DFT results

| Compound | Space group | Case | Theory | Remark | Result | experimental value |
|---|---|---|---|---|---|---|
| Sc4Ga2O | #139 | - | Boltzmann equation in r²SCAN | without scattering by electrons; metallic, and in good metals electrons carry most of the heat; the lattice part leaves out scattering by electrons, so may be too high | ratio of the best direction's lattice thermal conductivity to the worst's at 300 K by the Boltzmann equation in r2SCAN 2.93; lattice thermal conductivity in its worst direction at 300 K by the Boltzmann equation in r2SCAN 2.85 W/(m K); mean lattice thermal conductivity at 300 K by the Boltzmann equation in r2SCAN 6.53 W/(m K); mean lattice thermal conductivity in r2SCAN at 300 K in grains of 20 nm 3.14 W/(m K) | - |
| cubic PdSe2 | - | - | optB86b-vdW | - | net moment 0.00 μB per atom | - |
| TiOF | P4/mmm | - | r²SCAN+D4 | - | least plasma energy over polarisations 1.54 eV; ratio of the second-greatest to the greatest of the three principal plasma energies 1; share of sunlight that a flat surface absorbs 30 % | - |
| Ga4SnSe7 | #7 | - | derived from AMSET without the carriers' screening of phonons (r²SCAN's bands fitted to HSE06's, with spin-orbit coupling), and from the phonons' Boltzmann equation (r²SCAN+rVV10) | - | peak figure of merit with holes at 900 K for the lattice scaled from 300 K 0.395 | - |
| Pr2W3O12 | #15 | - | r²SCAN with the gap of HSE06, with independent particles | - | film's extinction coefficient k at 193 nm 0.61; film's refractive index n at 193 nm 2.70 | - |
| LiCu5I6 | #156 | - | r²SCAN with independent particles and HSE06's gap | - | Abbe number 17.3; spread of the onset of absorption between polarisations 0.20 eV; electronic permittivity by independent particles 4.94; limiting solar efficiency of a film 500 nm thick 2.7 %; absorption coefficient at 589 nm 0.00 per μm | - |
| BaMnS2 | #62 | gap: own, wavelength: 193, period: 100, width: 30, height: 150 | r²SCAN, with independent particles | - | film's refractive index n at 193 nm 2.24; film's extinction coefficient k at 193 nm 1.37 | - |
| Rh3Sn4 | #12 | - | DFT (r2SCAN) | - | volume 20.0 Å³ per atom | - |
| Sr3(BO3)P | #194 | - | Boltzmann equation in r²SCAN | - | share of the lattice thermal conductivity that is tunnelling between modes at 300 K by the Boltzmann equation in r2SCAN 5.88 %; ratio of the best direction's lattice thermal conductivity to the worst's at 300 K by the Boltzmann equation in r2SCAN 1.04; lattice thermal conductivity in its worst direction at 300 K by the Boltzmann equation in r2SCAN 2.93 W/(m K); mean width of the phonons, as a share of their frequency, at 300 K by the Boltzmann equation in r2SCAN 2.29 %; mean lattice thermal conductivity in r2SCAN at 300 K 3.01 W/(m K) | - |
| HfFe6Ga6 | #71 | - | phonons alone in PBEsol, with the spins held in order, at 300 K | - | phonon-limited mean free path of electrons at 300 K 4.8 nm; phonon-limited resistivity at 300 K 43.70 μΩ cm | - |
| Mg2HgZn2Se5 | C2 | temperature: 900, bands: hse06, carriers: electrons, doping: 19 | strained cells' levels (r²SCAN, without spin-orbit coupling) | - | electrons' deformation potential 4.3 eV | - |
| Zr2RhCu | P21/m | (11-2) surface | r²SCAN+rVV10 | - | surface energy 1.95 J/m² | - |
| Ge4TeSe3 | #31 | - | hybrid DFT (HSE06) | - | calculated band gap 0.88 eV | - |
| BiSc(PO4)2 | #119 | - | DFT (r2SCAN) | - | lattice thermal conductivity along a at 300 K by the Boltzmann equation in r2SCAN 3.10 W/(m K); lattice thermal conductivity along b at 300 K by the Boltzmann equation in r2SCAN 3.10 W/(m K); lattice thermal conductivity along c at 300 K by the Boltzmann equation in r2SCAN 4.41 W/(m K); free path beyond which half of the heat is carried at 300 K by the Boltzmann equation in r2SCAN 13.0 nm; mean lattice thermal conductivity with one isotope of each element at 300 K by the Boltzmann equation in r2SCAN 3.55 W/(m K); share of the heat-carrying phonons' scattering that is by four-phonon collisions at 300 K by the Boltzmann equation in r2SCAN 8.7 % | - |
| FeCo3Ge | #63 | j: 0.6, double counting: fixed, bands: r2scan, kelvin: 600, wavelength: 5000 | r²SCAN+DMFT at 600 K with J = 0.6 eV and a fixed double counting | - | paramagnet's gap in DMFT's optics 0.0 eV; reflectance at 5000 nm by DMFT 84 %; absorption coefficient at 5000 nm by DMFT 28.4 per μm; weight of the conductivity under 0.5 eV by DMFT, as a share of the bands' 67 %; solar absorptance of a metal's flat surface by DMFT 38.5 %; daylight transmittance of a metal's 10 nm film by DMFT 25 % | - |
| ZrMo2O8 | C2/c | - | r²SCAN+rVV10 | - | net moment 0.00 μB per atom | - |
| ullmannite-type PdSbTe | - | - | r²SCAN+rVV10 | - | volume 23.8 Å³ per atom | volume = 23.27 Å³/atom (diffraction) |
| YAu2Si2 | I4/mmm | wavelength: 633, thickness: 10 | PBEsol, from the optical spectrum | - | plasma energy of the free electrons 4.98 eV | - |
| Al4SiO8 | #2 | - | DFT (r2SCAN) | - | volume 9.7 Å³ per atom | - |
| Ta3GaC2 | #194 | - | DFT (r2SCAN) | - | energy of formation -0.64 eV per atom | - |
| Ga2TeSe2 | #109 | - | r²SCAN+rVV10 | - | energy of formation -0.59 eV per atom | - |
| MgScO(BO3) | #62 | - | GW (G₀W₀@r²SCAN) | - | calculated band gap 7.79 eV | - |
| La3ZnSi3 | #63 | - | DFT (r2SCAN) | - | largest atomic moment 0.15 μB; magnetisation 0.07 T; size of the spin polarisation at Fermi level 21 % | - |
| Bi5S7(001) surface | #12 | - | r²SCAN+rVV10 | - | surface energy 0.33 J/m² | - |
| WMo2O6 | #136 | - | r²SCAN+U | - | shear modulus 79 GPa; Young's modulus 210 GPa | - |
| Rb4TiO4 | #2 | - | DFT (r2SCAN) | - | calculated least direct gap 3.52 eV | - |
| CuGePS | #29 | - | r²SCANh | - | net moment 0.00 μB per atom | - |
| pseudowollastonite-type SrGeO3 | - | temperature: 300 | Boltzmann equation in PBEsol | - | mean lattice thermal conductivity at 300 K by the Boltzmann equation in PBEsol 1.89 W/(m K); lattice thermal conductivity in its worst direction at 300 K by the Boltzmann equation in PBEsol 1.63 W/(m K); ratio of the best direction's lattice thermal conductivity to the worst's at 300 K by the Boltzmann equation in PBEsol 1.47; mean width of the phonons, as a share of their frequency, at 300 K by the Boltzmann equation in PBEsol 4.70 %; share of the lattice thermal conductivity that is tunnelling between modes at 300 K by the Boltzmann equation in PBEsol 21.00 % | - |
| Zn8Te7S | #216 | - | a calculation of effective masses (r²SCAN on HSE06's structure, without spin-orbit coupling) | - | distance from the electrons' edge to the other spin's 0.00 eV; electrons' distance to the next band at their edge 1.12 eV; holes' least distance to the next band, among the states near their edge 0.00 eV; hole mass in the lightest direction 0.54 mₑ; hole mass in the heaviest direction 0.54 mₑ; distance from the holes' edge to the other spin's 0.00 eV | - |
| HoIrSi2 | #63 | - | DFT (r2SCAN) | - | width of the hyperbolic range of photon energy 0.00 eV; chroma C* 13; lightness L* 79.1; redness a* -4; yellowness b* 12; least plasma energy over polarisations 2.95 eV | - |
| Sr2Ir2Ge | #71 | - | DFT (r2SCAN) | - | density 9.30 g/cm³; energy above competing phases 86 meV/atom; cohesive energy 4.82 eV/atom; states at Fermi level 0.64 per eV per atom | - |
| Sc2Se2S | Fddd | temperature: 600, bands: hse06, carriers: electrons, doping: 19 | AMSET without the carriers' screening of phonons (r²SCAN's bands fitted to HSE06's, with spin-orbit coupling) | - | mobility of electrons at 600 K by AMSET 19 cm²/(V s); mobility of electrons at 600 K by AMSET along the second-best axis 17 cm²/(V s); share of polar phonons in the pure crystal's scattering of electrons at 600 K 98 %; rate at which polar phonons scatter electrons in the pure crystal at 600 K 195.3 per ps; mobility with 10¹⁹ electrons per cm³ at 600 K by AMSET 18 cm²/(V s); conductivity with 10¹⁹ electrons per cm³ at 600 K by AMSET 28 S/cm | - |